Calculated properties

[LDA] V₂Nb₂CN₃ (Cmmm): density of states within about 0.2 eV of the Fermi energy = 0.593 states/eV per atom
[PBEsol+D3] ordered LaAu₂ZnAl₀.₅Ga₀.₅ (C222) (remark: doubtful: the k-mesh, or the interpolation on it, may be too coarse): density of states within about 0.2 eV of the Fermi energy = 0.645 states/eV per atom
[HSE06] Cr₅NiTe₈ (chromium nickel telluride) (P2/m), -0.5% biaxial strain in the (001) plane (remark: doubtful): theoretical energy gap = 0.0 eV
[r²SCAN] Sc₃GaAl₃N₇ (scandium gallium aluminum nitride) (R3m), +2% uniaxial strain along [1-100], other dimensions held: average nearest-neighbor distance ⟨dNN⟩ = 2.122 Å, minimum first-shell distance around Al = 2.087 Å, first-shell Al bond distance (max.) = 2.141 Å
[DD-r²SCANH] Ta₂Se₅ (tantalum selenide) (Pmmn), -1% biaxial strain in the (001) plane: theoretical energy gap = 1.6 eV
[PBEsol] Cu-In-Ga compound Cu₂InGa₄ (C2/m), on the lattice of Ag2InGa4: density of states within about 0.2 eV of the Fermi energy = 0.383 states/eV per atom
[r²SCAN] ordered Mg₀.₅Hg₀.₂₅Cd₀.₂₅Se (P31m): atomic volume = 28 Å3/atom
[HSE06] ordered IrAsTe₀.₂₅S₀.₇₅ (R3): theoretical energy gap = 2.0 eV
[PBEsol] Y₃GeC (Pm3̄m): density of states within about 0.2 eV of the Fermi energy = 0.420 states/eV per atom
[PET-OMat-S (machine-learned potential)] Zn₄CsN₂As (P4/mmm): ΔHf = 0.1 eV per atom
[DD-r²SCANH] KMnCl3 (Pm-3m), at 2 GPa: net spin moment = 0.0 Bohr magnetons per atom
[evGW0@r²SCAN] C₃₄H₄₄ (P1̄), at 3 GPa: theoretical minimum direct energy gap = 3.050 eV
[BLYP] Ba-Zn-Ga-Cd compound BaZnGa₂Cd (I4̄m2): density of states within about 0.2 eV of the Fermi energy = 0.405 states/eV per atom
[PBEsol] Ga₅N₂P₂As (Imm2): atomic volume = 17 Å3/atom
[MACE-MPA-0 (machine-learned potential)] InB3AsPSb2 (I212121): bulk modulus B = 93 GPa
[PET-OMat-S (machine-learned potential)] Bi₅GeS₅ (C2/m): ΔHf = -0.1 eV per atom
[PET-OMat-S (machine-learned potential)] UAgSb₂ (uranium silver antimonide) (P4/nmm): atomic volume = 24 Å3/atom
[r²SCAN+D3(BJ)] C₄H₄O₂ (P1̄), at 1 GPa (remark: without LO-TO splitting): highest Γ-point phonon frequency = 3124 cm-1
[r²SCAN+D3(BJ)-ATM] KRuO3 (P21/c) (remark: doubtful: it includes the strain energy of another functional's geometry): ΔHf = -1.3 eV per atom
[r²SCAN] gadolinium oxide (Gd₂O₃) (P4̄m2): max. atomic spin moment ms = 6.745 Bohr magnetons
[WC] Ag-Cu-Sn compound Ag₃Cu₃Sn₂ (Pmmm) (remark: doubtful: it includes the strain energy of another functional's geometry): ΔHf = 0.1 eV per atom
[r²SCAN] VW3 (Immm), -2.4% biaxial strain in the (010) plane, other dimensions held: density of states within about 0.2 eV of the Fermi energy = 0.369 states/eV per atom, mean Fermi speed = 7.527 10⁵ m/s, elastic strain energy = 39.42 meV per atom, mean in-plane stress σ∥ (positive = tensile) = -17.97 GPa
[PBEsol] CoCeGeH (P4/nmm), -2.4% biaxial strain in the (110) plane: atomic volume = 14 Å3/atom; vs experiment: unstrained CoCeGeH (P4/nmm): volume 15.78 Å³/atom (diffraction)
[MN12-L] Ta-Au-Pd compound TaAu₂Pd (Pmmn): reflectance (589 nm) = 47.19 %, refractive index at 589 nm = 3.763, optical extinction coefficient at a wavelength of 589 nm = 2.411, refractive index at 193 nm = 1.447, optical extinction coefficient at a wavelength of 193 nm = 2.281
[LDA] Mg-Ru-In compound Mg₃Ru₂In₂ (R3̄m): density of states within about 0.2 eV of the Fermi energy = 0.362 states/eV per atom
[PBEsol] Cs₂CuAuCl₆ (cesium copper gold chloride) (I4/mmm): lowest ω_opt(Γ) (< 0 if imaginary) = 45.08 cm-1
[r²SCAN] cesium tetrafluoromanganate(II) (Cs₂MnF₄) (I4/mmm) (remark: not the ground state): atomic volume = 20 Å3/atom
[PBEsol] NaCu₃S₂ (sodium copper sulfide) (R3̄m): atomic volume = 16 Å3/atom
[rVV10] C₅H₈Cl₈Nb₂O₅ (P2₁/c): polycrystalline shear modulus in the Voigt-Reuss-Hill approximation = 5.21 GPa, polycrystalline Young's modulus (Hill) = 13.72 GPa, Poisson's ratio (Voigt–Reuss–Hill average) = 0.316
[r²SCAN] Mn-Fe-Pt-Ni compound MnFe₃Pt₃Ni (Pmm2) (remark: doubtful: it includes the strain energy of another functional's geometry): ΔHf = -0.3 eV per atom
[PET-OMat-S (machine-learned potential)] Rb₂PbTe₂ (rubidium lead telluride) (Ibam): lowest ω_opt(Γ) (< 0 if imaginary) = 23.79 cm-1
[MACE-MPA-0 (machine-learned potential)] Zn₄Cd₃S₅Se₂ (R3m): lowest ω_opt(Γ) (< 0 if imaginary) = 19.83 cm-1